Simulation summary

EAM (force field) predicts that the Ti-Al compound Ti$_2$Al$_3$ in I4/mmm (remark: doubtful: it relaxed to a cell whose proportions differ from the given one's by over 8%; without LO-TO splitting) has a maximum zone-center phonon frequency (no LO-TO splitting) of 364 cm^-1.
SevenNet-0 (machine-learned potential) gives the (11-20) surface of CoPdNi4 in P3m1 (5.1 Å film) a surface energy σ of 1.9 J m⁻².
rVV10 predicts that a two-dimensional structure of hafnium zirconium titanium selenide Hf$_2$ZrTiSe$_8$ in C2/m (3 layers) has an IP of 5.6 eV.
HSE06 hybrid DFT gives an antimony dopant on a silicon site in wurtz-stannite Ag$_2$CdSiS$_4$ (1 in 4) (remark: doubtful) a calculated largest gap near E$_F$ of 0.702 eV. Experiment gives undoped Ag2CdSiS4 (Pmn21) a band gap of 2.56 eV (powder, diffuse reflectance).